Simulation summary

formula	space group	case	theory	mean atomic volume [Å³/atom]	observed
SnHg3S4	P-43m, #215	+2% equibiaxial strain in (001)	DFT (PBEsol)	27.2	-
CeHI2	P63/mmc	-	rev-vdW-DF2	28.3	-
SrNi2Ga2	I4/mmm, #139	-	r2SCAN meta-GGA	18.2	-
WRh2Al	P4/mmm	-	HSE06 hybrid DFT	13.7	-
La4Bi3Te	P2/c, #13	-	MACE-MPA-0 (machine-learned potential)	36.5	-
ZrTiGeSi3	C2	+3.6% uniaxial strain along [001]	DFT (PBEsol)	15.8	-
FeCoMn	Pnma, #62	ε_[010] = -1%, uniaxial	MACE-MPA-0 (machine-learned potential)	10.7	-
Pd2AuSn	Pmmm, #47	-	DFT (PBEsol)	16.5	-
Hg2Pb4SeTe5	P3m1, #156	-	WC	39.9	-
MnGa2Se4	I-4	-	DFT (PBEsol)	24.2	volume = 24.76 Å³/atom (diffraction)
Hg6S2Se3Te	Pm, #6	-	Stillinger-Weber (force field)	27.9	-
C2H4N2Se2	P21/c	-	rVV10	13.5	-